Calculated properties

MgLaGe2 (P4/mmm) was studied in DFT-PBEsol, where its atomic volume equals 22 Å3/atom.
ScHfAu₄ (P4/mmm, tetragonal) was studied in DFT-PBEsol, where its electrical resistivity at 300 K equals 17 uOhm cm.
HgIn₄P₄S (R3m, rhombohedral) was studied in DFT-r2SCAN, where its unit-cell parameter a equals 4.176 angstrom, its lattice constant c equals 51.28 angstrom, its theoretical density equals 5.248 g/cm³ and its nearest-neighbor distance averaged over all atoms equals 2.523 angstrom.
Ba2SH2 (P-3m1) was studied in DFT (LDA), where its conduction-band effective mass equals 0.67 mₑ.
LaCo (R3̄m, rhombohedral) was studied in DFT-HSE06 (remark: without LO-TO splitting), where its maximum zone-center phonon frequency (no LO-TO splitting) equals 238 cm^-1.
La₂ZnAgGe₂ (P6̄m2, hexagonal) was studied in DFT-r2SCAN, where its DOS near EF (about ±0.2 eV) equals 0.783 states/eV per atom, its polarization-averaged intraband plasma energy equals 2.778 eV, its ωp (basal plane) equals 3.167 eV, its bare c-axis plasma frequency ωp,c equals 1.759 eV, its directionally averaged resistivity–mean free path product equals 19.09 10⁻¹⁶ Ω m² and its ρλ perpendicular to the c-axis equals 15.46 10⁻¹⁶ Ω m².
Re9C2N (P-62m) was studied in PET-OMAD-S (machine-learned potential), where its atomic volume equals 12 Å3/atom.
Within DFT-r2SCAN, CaMgSi2P4 (I-4) is found to have an atomic volume of 21 Å3/atom.
AlPtCu₄ (F4̄3m, cubic) was studied in DFT-r2SCAN, where its atomic volume equals 13 Å3/atom.
Within r2SCAN-L, Al₂S₃ (C2/m, monoclinic) is found to have an atomic volume of 19 Å3/atom.
Within rVV10, MnAl (P4/mmm, tetragonal) is found to have a lowest optical-branch frequency at the BZ center (negative for an imaginary mode) of 331.5 cm^-1.
Within PET-OMat-S (machine-learned potential), L12 CoPt₃ is found to have an atomic volume of 15 Å3/atom. Measurements on it find a volume of 14.06 Å³/atom (diffraction).
tetra-auricupride (AuCu) (uniaxially strained by -1% along [100]) was studied in DFT-PBEsol, where its theoretical band gap Eg equals 0.0 eV.
pyrite-type PbO₂ (Pa3̄, cubic) was studied in DFT-r2SCAN, where its ΔEf equals -0.9 eV per atom. In experiments on PbO2 (rutile, P42/mnm), the formation enthalpy is -277 kJ/mol (298 K).
PbSnTe₂ (R3m, rhombohedral) was studied in DFT-PBEsol (remark: without LO-TO splitting), where its maximum zone-center phonon frequency (no LO-TO splitting) equals 128 cm^-1. Experimentally, Pb0.5Sn0.5Te (alloy, cubic rocksalt, Fm-3m) has a highest zone-centre phonon of 41.13 cm⁻¹ (300 K, inelastic neutron scattering).
Within DFT-HSE06, Na2Li4AcScP4 (C2/m) is found to have a theoretical density of 3.561 g/cm³, a nearest-neighbor distance averaged over all atoms of 2.594 angstrom, a unit-cell parameter a of 15.80 angstrom, a b-axis lattice constant of 4.243 angstrom, a lattice constant c of 7.368 angstrom and a β angle of the conventional unit cell of 117.5 °.
Within DFT-PBEsol, Ag₃SF (R3, rhombohedral) is found to have a ΔEf of -0.4 eV per atom.
Within DFT-PBEsol, InGa3Al2P6 (Cm) is found to have a static dielectric constant of 12.
Within DFT-HSE06, CaScAs (P4/nmm, tetragonal) is found to have an atomic volume of 23 Å3/atom.
ordered Sc₀.₇₅In₀.₂₅N (Cmmm, orthorhombic) (+4.5% (001) biaxial strain, out-of-plane dimension fixed) was studied in DFT-HSE06, where its theoretical band gap Eg equals 1.7 eV.
Within RS-DDH, CsScO₂ (P6₃/mmc, hexagonal) (at the lattice parameters of CsLuO₂) is found to have a theoretical Eg (direct) of 4.751 eV.
Within MACE-MPA-0 (machine-learned potential), VInBiF6 (P3) (remark: doubtful: it relaxed to a cell whose proportions differ from the given one's by over 8%) is found to have an atomic volume of 21 Å3/atom.
Within DFT-r2SCAN, Zn₄SSe₂Te (Amm2, orthorhombic) is found to have a direction-averaged hole mass mh (harmonic mean) of 0.278 mₑ.
BiSbO₄ (Cmc2₁, orthorhombic) was studied in MACE-MPA-0+D3(BJ) (machine-learned potential) (remark: without LO-TO splitting), where its maximum zone-center phonon frequency (no LO-TO splitting) equals 782 cm^-1. Measurements on BiSbO4 (C2/c) find a highest zone-centre phonon of 783 cm⁻¹ (powder, Raman).
Within vdW-DF2, Mg₃SnO (Pm3̄m, cubic) (at the lattice parameters of Mg₃GeO) is found to have a lowest optical-branch frequency at the BZ center (negative for an imaginary mode) of 172.1 cm^-1.
SnO₂ (I4̄, tetragonal) was studied in HSEsol, where its theoretical Eg (direct) equals 4.045 eV. When SnO2 (rutile, P42/mnm) is measured, the band gap is 3.6 eV (direct, low temperature).
ScSi₂NbO₈ (I4̄m2, tetragonal) was studied in DFT-HSE06, where its theoretical Eg (direct) equals 4.700 eV.
Within MACE-MPA-0 (machine-learned potential), Hg4Zn4Se5S3 (P1) is found to have an isotropic aggregate VS of 1.718 km/s and a Debye temperature (elastic) of 194.8 K.
Within DFT-r2SCAN, LiTiPtGa (F4̄3m, cubic) is found to have an atomic volume of 14 Å3/atom.
MgTiRhAl (F4̄3m, cubic) was studied in DFT-PBEsol, where its B0 equals 140 GPa.
Within PET-OMat-S (machine-learned potential), TaRhCo₄ (F4̄3m, cubic) is found to have an atomic volume of 12 Å3/atom.
Ir₅Ru₃ (P4/mmm, tetragonal) was studied in DFT-r2SCAN, where its atomic volume equals 14 Å3/atom.